First-principles data

According to r2SCAN, Hf2N (P42/mnm) (+3.6% biaxial strain in the (001) plane) has an average DOS within approximately ±0.2 eV of the Fermi level of 0.406 states/eV per atom, a strain energy per atom of 49.75 meV per atom and a mean biaxial stress (tension positive) of 13.38 GPa.
According to PBEsol, tetragonal O6PbSnTi2 (#123) has a theoretical E_g (direct) of 1.207 eV.
According to PBE+D3(BJ), monoclinic NbSe5Te3W3 (#8) (+3% biaxial strain in the (100) plane, other dimensions held) has a strain energy per atom of 21.80 meV per atom and a mean biaxial stress (tension positive) of 5.178 GPa.
At the PBEsol level, hexagonal AgK5Se3 (#189) shows a heat of formation of -0.83 eV atom⁻¹.
At the PBE+D3 level, zinc-blende BP (#216) (-0.5% uniaxial strain along [111]) shows a V/N of 11.7 Å³ per atom. As measured, unstrained BP (F-43m) has a volume of 11.68 Å³/atom (diffraction).
According to LDA, WZ AsIn has a minimum optical phonon frequency ω_min at the Γ point (imaginary modes negative) of 37.05 cm⁻¹.
According to GFN1-xTB (tight binding), GeSi5N8 (Pm) (+2% uniaxial strain along [100]) has a conduction-band effective mass of 0.97 m_0.
At the PW91 level, tetragonal CdLi2SiTe4 (#82) (+4.5% shear strain between [100] and [001]) (remark: doubtful: it includes the strain energy of another functional's geometry) shows a strain energy per atom of 3.103 meV per atom.
At the PET-OMat-S (machine-learned potential) level, Sn2GeSi3N8 (Pm) (-2% biaxial strain in the (010) plane) shows a strain energy per atom of 10.40 meV per atom and a mean biaxial stress (tension positive) of -6.574 GPa.
At the r2SCAN level, tetragonal NbRu2Ta (#99) (+4.5% biaxial strain in the (110) plane) shows a V/N of 16.5 Å³ per atom.
At the SevenNet-l3i5+D3(BJ) (machine-learned potential) level, trigonal HfLi2N2 (#164) (remark: without LO-TO splitting) shows a highest optical phonon frequency at Γ of 608 cm⁻¹.
At the LDA level, hexagonal In (#194) shows a V/N of 24.9 Å³ per atom. Measurements on In (I4/mmm) find a volume of 26.02 Å³/atom (diffraction).
At the GW (G₀W₀@PBEsol) level, rutile GeO2 (P42/mnm) shows a theoretical E_g (direct) of 3.095 eV. In experiments on GeO2 (P42/mnm), the optical gap is 5.35 eV (rutile, direct-allowed transition).
At the r2SCAN level, orthorhombic Hf3O8Zr (#65) (at 2.5 GPa) shows a maximum distance from Zr to its first-shell neighbors of 2.194 Å and a (V − V_0)/V_0 of -0.892 %.
According to PET-MAD-S 1.6+D3(BJ) (machine-learned potential), monoclinic HfO8Ti3 (#8) (-2.4% biaxial strain in the (001) plane) has a V/N of 12.1 Å³ per atom.
At the PBEsol level, NbSnC2 (P-4m2) shows a V/N of 15.1 Å³ per atom.
At the PET-OMat-S (machine-learned potential) level, tetragonal AsGa2N (#115) (on the lattice of Ga2NP) shows a second-order elastic constant C44 of 60.48 GPa.
At the HSEsol level, CSiO4 (Imm2) shows a theoretical E_g (direct) of 7.366 eV.
According to PBEsol, Cd3ZnSe4 (Cm) (-2% biaxial strain in the (010) plane) has a V/N of 26.2 Å³ per atom.
At the r2SCAN level, monoclinic Ge3O8Si (#5) (-2% uniaxial strain along [010]) shows a hole effective mass (harmonic mean over directions) of 2.651 m_0, a strain energy per atom of 0.933 meV per atom and a σ_uniaxial (tensile > 0) of -0.748 GPa.
According to PBEsol, orthorhombic Cl2Sr (#58) has a crystallographic density D_x of 2.699 g/cm^3, an average distance from each atom to its closest neighbor of 2.868 Å, a lattice constant a of 6.614 Å, a cell length b of 6.647 Å, a c lattice constant of 4.436 Å and an average nearest-neighbor distance at the 6-coordinate Sr site of 2.871 Å. Experimentally, Cl2Sr (fluorite, Fm-3m) has a density of 3.052 g/cm³ (300 K, X-ray).
According to PBEsol, cubic perovskite CsCdF3 (Pm-3m) (-1% uniaxial strain along [110]) has a crystallographic density D_x of 5.635 g/cm^3, an average distance from each atom to its closest neighbor of 2.412 Å, a min. Cs–1NN distance of 3.130 Å, a maximum distance from Cs to its first-shell neighbors of 3.177 Å and a strain averaged over the two transverse directions of 0.339 %. In experiments on unstrained CsCdF3 (perovskite (cubic), Pm-3m), the density is 5.639 g/cm³ (298 K, X-ray).
According to PET-OMat-S (machine-learned potential), rhombohedral CoNi3 (#166) (-1.5% biaxial strain in the (0001) plane) has a V/N of 10.5 Å³ per atom.
According to PBE+D3(BJ), trigonal Bi2CaMg2 (#164) (-0.5% biaxial strain in the (0001) plane) (remark: without LO-TO splitting) has a highest optical phonon frequency at Γ of 247 cm⁻¹.